First-principles data

formula, symmetry, system, functional, remark, result, lab value
monoclinic HfPtS4, "P2/m, monoclinic", with the lattice vectors of HfPtSe4, DFT-LDA, -, calculated smallest direct gap 0.933 eV, -
half-Heusler ScAuSn, -, -, GGA-PBEsol, -, lowest optical phonon at the zone centre (negative if imaginary) 161.2 cm⁻¹, -
tetragonal HfZrNbN3, "I4mm, tetragonal", (001) in-plane biaxial strain of +3%, GGA-PBE, -, "density of states within about 0.2 eV of the Fermi level 0.394 states/eV per atom; energy relative to the unstrained cell 37.64 meV/atom; mean in-plane stress, positive in tension 16.56 GPa", -
monoclinic SnGeSi2O8, "Pm, monoclinic", -, B3LYP, -, calculated smallest direct gap 4.129 eV, -
orthorhombic Y2In2AlN5, "Imm2, orthorhombic", under 9 GPa pressure, HSE06@PBE, -, calculated smallest direct gap 2.846 eV, -
rhombohedral PbSiGe2, "R3m, rhombohedral", +1.6% [0001] uniaxial strain, WC, -, density of states within about 0.2 eV of the Fermi level 0.160 states/eV per atom; mean Fermi velocity 6.494 10⁵ m/s, -
trigonal AgCuCl2, "P3m1, trigonal", (0001) in-plane biaxial strain of +2.4%, RPBE, -, volume 26 Å³ per atom, -
trigonal WTi2CrN4, "P-3m1, trigonal", -, GGA-PBE, not the ground state, density 8.357 g/cm³; mean distance to the nearest neighbour 2.123 Å; lattice constant a 2.867 Å; lattice constant c 10.82 Å; mean distance from the Ti site to its 6 nearest neighbours 2.152 Å, -
tetragonal RbK2MnF5, "P4/mbm, tetragonal", -, PBE+U, -, net magnetic moment 0.6 μB per atom, -
Fe7Co5Ni2, P2/m, +2% uniaxial strain along [001], GGA-PBEsol, -, lattice constant a 6.164 Å; lattice constant b 2.749 Å; lattice constant c 9.267 Å; density 8.668 g/cm³; mean distance to the nearest neighbour 2.410 Å; shortest distance from Ni to its first shell of neighbours 2.405 Å, -
orthorhombic MnPtNi2, "Pmmm, orthorhombic", -1% [001] uniaxial strain, GGA-PBE, -, volume 13 Å³ per atom, -
B2 InRh, -, -, vdW-DF-C09, -, formation energy -0.4 eV per atom, -
tetragonal HfTiN2, "P4/mmm, tetragonal", under 10 GPa pressure, r²SCAN+rVV10, -, calculated band gap 0.0 eV, -
monoclinic HfTi3Si4, "Pm, monoclinic", "uniaxial strain ∥ [010]: +3%, transverse dimensions constant", GGA-PBE, -, mean distance to the nearest neighbour 2.544 Å; shortest distance from Si to its first shell of neighbours 2.451 Å; longest distance from Si to its first shell of neighbours 2.855 Å, -
tetragonal Pb3GeS4, "P4/mmm, tetragonal", -, SevenNet-0 (machine-learned potential), -, bulk modulus 47 GPa, -
orthorhombic GaAlN2, "Pmn21, orthorhombic", -, GW (G0W0@PBEsol), -, calculated band gap 4.4 eV, -
hexagonal ScBN2, "P-6m2, hexagonal", -, DFT-LDA, without LO-TO splitting, highest zone-center phonon frequency 986 cm⁻¹, -
orthorhombic Hf2SiGe, "Pmmm, orthorhombic", -, r²SCAN, doubtful, mean Fermi velocity 5.356 10⁵ m/s, -
SnGe, P63mc, -, SevenNet-l3i5 (machine-learned potential), -, shear modulus (Hill average) 16.59 GPa; Young's modulus (Hill average) 45.27 GPa; elastic constant C11 74.71 GPa; elastic constant C12 42.44 GPa; elastic constant C13 45.45 GPa; elastic constant C33 88.79 GPa, -
WC-type NbN, -, +0.5% [0001] uniaxial strain, DFT-LDA, -, volume 11 Å³ per atom, unstrained NbN (P-6m2): volume 10.44 Å³/atom (diffraction)
NiAs-type CrTe, -, "[11-20], [0001] shear strain component = +1.5%", GGA-PBEsol, -, density of states within about 0.2 eV of the Fermi level 0.571 states/eV per atom; mean Fermi velocity 3.727 10⁵ m/s; spin polarisation near the Fermi level 41.13 %; largest spin moment on one atom 3.667 μB, "unstrained CrTe (NiAs type, P63/mmc): ordered moment 2.45 μB (for Cr)"
tetragonal Cs2HgO2, "I4/mmm, tetragonal", (001) in-plane biaxial strain of -2%, GGA-PBE, -, strain normal to the (001) plane 1.480 %, -
hcp Y, "P63/mmc, hexagonal", -, r²SCAN, -, density of states within about 0.2 eV of the Fermi level 1.876 states/eV per atom; mean Fermi velocity 2.779 10⁵ m/s, -
monoclinic AlBN2, "Cm, monoclinic", -, GGA-PBEsol, -, calculated band gap 2.9 eV, -